Calculated properties

triclinic CuInMo2O8 in P-1, No. 2 | r2SCAN meta-GGA | volume 16.9 Å³ per atom [measured: CuInMo2O8 (C2/c): volume = 11.46 Å³/atom (diffraction)]
CuPtS2 in P2/m | r2SCAN meta-GGA | volume 17.7 Å³ per atom
tetragonal NaTl5Ag4S10 in I-4, No. 82 | r2SCAN+rVV10 | volume 25.7 Å³ per atom
tetragonal SrLa2Y9Zn2S10 in P4/nmm, No. 129 | r2SCAN meta-GGA | volume 23.0 Å³ per atom
triclinic Cs2S8O25 in P1, No. 1 | r2SCAN+rVV10 | volume 17.0 Å³ per atom
NiSc6S5 in C2/m | r2SCAN meta-GGA | volume 17.9 Å³ per atom
monoclinic Ac16Ga8AsN23 in P2, No. 3 | r2SCAN+rVV10 | volume 17.4 Å³ per atom
CoNiPt in P2/m | r2SCAN meta-GGA | volume 12.4 Å³ per atom
triclinic GdGe39AsSe32S7 in P1, No. 1 | r2SCAN meta-GGA | volume 24.7 Å³ per atom
monoclinic Al3(NH)(NH2)N2 in P2_1, No. 4 | r2SCAN meta-GGA | volume 9.3 Å³ per atom
Mn6Sc2O9 in P-31m | HSE06 hybrid DFT | volume 11.4 Å³ per atom
hexagonal ordered Zr0.5Ti0.5B2 in P6/mmm, No. 191 | r2SCAN meta-GGA | volume 9.4 Å³ per atom
GeOsSe in Pmn21 | r2SCAN+rVV10 | volume 17.3 Å³ per atom
layered perovskite KLaTiO4 | HSE06 hybrid DFT | volume 14.2 Å³ per atom [measured: volume = 14.20 Å³/atom (298 K, diffraction)]
triclinic Cu12Ni2SiTe12 in P1, No. 1 | DFT (PBEsol) | volume 21.1 Å³ per atom
triclinic GaVO4 in P-1, No. 2 | HSE06 hybrid DFT | volume 12.6 Å³ per atom
α-Mn-type W5Re24 | r2SCAN meta-GGA | volume 15.1 Å³ per atom
monoclinic Ca2Ni3O8 in C2/m, No. 12 | r2SCAN+U+rVV10 | volume 10.9 Å³ per atom
Gd4O3(O2)3 in Cm | r2SCAN+rVV10 | volume 13.3 Å³ per atom
cubic Bi2O3 in Pa-3, No. 205, ISPIN = 1 | r2SCAN meta-GGA | volume 18.2 Å³ per atom [measured: Bi2O3 (P-421c): volume = 16.88 Å³/atom (diffraction)]
monoclinic Fe3Ni6H8 in C2/m, No. 12 | r2SCAN meta-GGA | volume 8.8 Å³ per atom
VRu8Si7 in Pm-3m | r2SCAN meta-GGA | volume 12.5 Å³ per atom
orthorhombic OsC2O2I2 in Pbca, No. 61 | r2SCAN meta-GGA | volume 26.5 Å³ per atom
tetragonal KLaTa2O7 in P4_122, No. 91 | DFT (PBEsol) | volume 13.7 Å³ per atom